Crystal	Space group	Case	Method	Remark	Calculated band gap [eV]	observed
Sr3Mg2Bi4	C2/m, #12	-	HSE06	-	0.0	-
Ta3W	Immm, #71	sheared by +5.4% between the [100] and [010] axes	HSE06	-	0.0	-
PbGe2Si5	Pmm2	at 6 GPa	HSE06	-	0.3	-
Pt4Ni4Ga	I4/mmm, #139	-	HSE06	-	0.0	-
In5N4As	R3m	-	HSE06	-	0.0	-
Ga4AlAsP4	Imm2, #44	sheared by +4.5% between the [100] and [010] axes	HSE06	-	1.9	-
MgTa2O6	P42/mnm	-1.5% biaxial strain in the (001) plane	DSH	-	5.5	unstrained MgTa2O6 (P42/mnm): band gap 4.28 eV (absorption edge in optical transmission)
AgF2	Cmce, #64	-	HSE06+D3(BJ)	doubtful: a missing or small moment may come from starting with too little spin, or none	0.0	AgF2 (alpha-AgF2, Pbca): band gap 2.2 eV (ceramic, spectroscopic ellipsometry)
Zn2OCl2	Fddd, #70	-	r2SCAN0	-	5.0	-
Ru2NiPtSi2	P4/mmm	-	LAK	-	0.0	-
HfZrAg8	C2/m, #12	under uniaxial strain of +2.4% in the [100] direction	r2SCAN+SOC	-	0.0	-
AuGaF5	P4/n, #85	-	HSE06+D3(BJ)	doubtful: a missing or small moment may come from starting with too little spin, or none	0.0	-
In8GaSi	P1, #1	-	AM05	-	0.0	-
CoCl3	C2/m, #12	-	HSE06	-	2.9	-
Hg3Sn3S2Te4	P4mm, #99	-	HSEsol	-	0.0	-
Ca2Cd3Cu2	C2/m, #12	(001) biaxial strain, ε = +0.8%	r2SCAN	-	0.0	-
La3RuSn	Pm-3m	at 1 GPa	SCAN	-	0.0	-
GaBiSe2Te	P3m1, #156	(0001) biaxial strain, ε = -0.8%	r2SCAN	-	0.0	-
pyrochlore-type La2Zr2O7	-	-	HSE12	-	6.2	-
PbZrO3	Pbam	+3% biaxial strain in the (001) plane, other dimensions held	DD-PBE0	-	4.0	-
Sb2Ga2Se3Te3	R3m, #160	-	HSE06+D3(BJ)	-	0.0	-
Pb2SiO4	Pmc21, #26	in the Pb2GeO4 lattice	HSE06	-	2.7	-
In3Al2Sb3As2	Cm	-2% biaxial strain in the (001) plane	HSE06	-	0.9	-
CdTiO3	I4/mcm	-	PBEsol	-	1.7	CdTiO3 (Pnma): band gap 2.8 eV (powder, diffuse reflectance)